Task: estimate the r2SCAN result for a Bi atom occupying a Nb lattice site (site 1 of 3) in rhombohedral TaNb₅N₆ (space group R32, #155) (with 20% bismuth).
Answer: density of states within about 0.4 eV of the Fermi level 0.304 states/eV per atom

Q: What does PET-OMat-S (machine-learned potential) give for Nb2WMo2 (space group Fmm2)?
A: The volume is 16.8 Å³/atom.

Q: What does PBE+D3 give for In4Se3S (space group Cm)?
A: The hole mass (harmonic mean over directions) is 0.156 m_e.

Q: What does LDA give for orthorhombic CdHgZnTe₃(010) surface (space group Imm2, #44) (6.9 Å thick)?
A: The electron affinity is 4.30 eV.

Task: estimate the PBE+D3(BJ) result for rhombohedral InAl₃O₆ (space group R3, #146) (remark: doubtful: it includes the strain energy of another functional's geometry).
Answer: formation energy -2.65 eV/atom

Task: estimate the PBE result for the neutral N interstitial in α-MnTe (space group P6₃/mmc, #194) (36-atom simulation cell, Mn-rich chemical potentials).
Answer: formation energy 1.95 eV

Task: estimate the PBE+D3(BJ) result for an atomically thin sheet of rhombohedral Pt₂STe (space group R3m, #160) (4 monolayers).
Answer: computed band gap 0.00 eV

Task: estimate the PBE result for rock-salt LuSe (space group Fm-3m).
Answer: density of states within about 0.4 eV of the Fermi level 0.497 states/eV per atom

Q: What does AM05 give for a S atom occupying a N lattice site in tetragonal LaNiBN (space group P4/nmm, #129) (with 12.5% sulfur)?
A: The density of states within about 0.4 eV of the Fermi level is 0.414 states/eV per atom.

Task: estimate the revTPSS result for a F atom occupying an O lattice site in monoclinic NaCuO₂ (space group C2/m, #12) (with 8.33% fluorine).
Answer: net spin moment of the cell 0.994 μB and largest spin moment on one atom 0.291 μB

Task: estimate the r²SCAN+D3(BJ) result for monoclinic In₄TeSeS₂ (space group Pm, #6).
Answer: computed smallest direct gap 0.992 eV

Task: estimate the PBE result for rhombohedral YLuAsBi(112̄0) surface (space group R3m, #160) (6.3 Å thick).
Answer: mean distance to the nearest neighbour 2.902 Å, distance between the film's outermost nuclei 4.934 Å and shortest distance between two atoms 2.790 Å

Task: estimate the PBE+D3(BJ) result for Bi2Sb2S3Te2Se (space group Cm).
Answer: volume 27.0 Å³/atom

When InP (P63mc) is measured, the band gap is 1.42 eV (nanostructure, 300 K, photoluminescence).
Q: What does HSE06@PBE give for wurtzite InP?
A: The computed smallest direct gap is 1.306 eV.

Task: estimate the Stillinger-Weber (force field) result for triclinic Cd₈Zn₃HgS₂Se₁₀ (space group P1, #1).
Answer: bulk modulus 58 GPa

Q: What does PBE give for monoclinic Ge₅STe₄(010) surface (space group Cm, #8) (6.1 Å thick)?
A: The ionization energy is 4.70 eV.

Task: estimate the PBE+D2 result for the neutral Li interstitial in cubic InGa₃Sb₄ (space group P4̄3m, #215) (vs. pure elements, 32 atoms/cell) (remark: doubtful: it includes the strain energy of another functional's geometry).
Answer: formation energy -1.10 eV

Task: estimate the PBE result for a Mn atom occupying an Al lattice site (site 1 of 2) in trigonal GaAlN₂ (space group P3m1, #156) (1-in-8 replacement).
Answer: lattice constant a 3.183 Å, lattice constant c 10.29 Å, mean distance from the doped site to its 4 nearest neighbours 1.984 Å and change in volume per atom 0.785 %

Task: estimate the PBE result for the (100) surface of Tl2CdSnTe4 (space group I-42m) (13.0 Å film).
Answer: ionization energy 5.34 eV

As measured, TlI (Cmcm) has a volume of 38.86 Å³/atom (diffraction).
Task: estimate the rev-vdW-DF2 result for orthorhombic TlI.
Answer: volume 39.0 Å³/atom

Q: What does HSE06@PBE give for tetragonal GaPSe₄(100) surface (space group I4̄, #82) (6.0 Å thick)?
A: The ionization energy is 6.39 eV.

Task: estimate the PBE result for orthorhombic In₂GaAlAs₂P₂ (space group Pmm2, #25).
Answer: volume 24.9 Å³/atom

Task: estimate the PBEsol result for CdZnPF (space group P-6m2).
Answer: density of states within about 0.2 eV of the Fermi level 0.078 states/eV per atom

Q: What does AM05 give for monoclinic YScN₂ (space group C2/m, #12)?
A: The computed gap between filled and empty levels is 0.036 eV.

In the lab, CeO2 (Fm-3m) shows a smallest direct gap of 3.27 eV (cubic fluorite, powder, UV-vis absorption).
Task: estimate the HSEsol result for ceria (CeO2) (space group Fm-3m).
Answer: computed smallest direct gap 3.589 eV

Q: What does optB88-vdW give for a neutral In vacancy (site 1 of 3) in rhombohedral In₃GaSb₄ (space group R3m, #160) (supercell size: 32 atoms)?
A: The density of states within about 0.4 eV of the Fermi level is 0.327 states/eV per atom.

Task: estimate the r2SCAN result for a Ge atom occupying an Al lattice site in 2H-CuAlO₂ (space group P6₃/mmc, #194) (1-in-8 replacement).
Answer: computed widest gap near the Fermi level 1.154 eV and computed gap between filled and empty levels 0.000 eV

Task: estimate the MACE-MPA-0 (machine-learned potential) result for tetragonal SrTiO₃(100) surface (8.3 Å thick).
Answer: surface energy 0.96 J/m2

Task: estimate the PBE+D3(BJ) result for rhombohedral TiSSe (space group R3m, #160) (remark: doubtful).
Answer: density of states within about 0.2 eV of the Fermi level 0.250 states/eV per atom

Task: estimate the PBEsol result for monoclinic Ga₂Al₂As₃P (space group Pm, #6).
Answer: volume 22.2 Å³/atom

Q: What does WC give for trigonal MoSi₃C₄(112̄0) surface (space group P3m1, #156) (6.2 Å thick)?
A: The ionization energy is 4.88 eV.

Task: estimate the AM05 result for trigonal GaAlCO (space group P3m1, #156).
Answer: density of states within about 0.4 eV of the Fermi level 0.065 states/eV per atom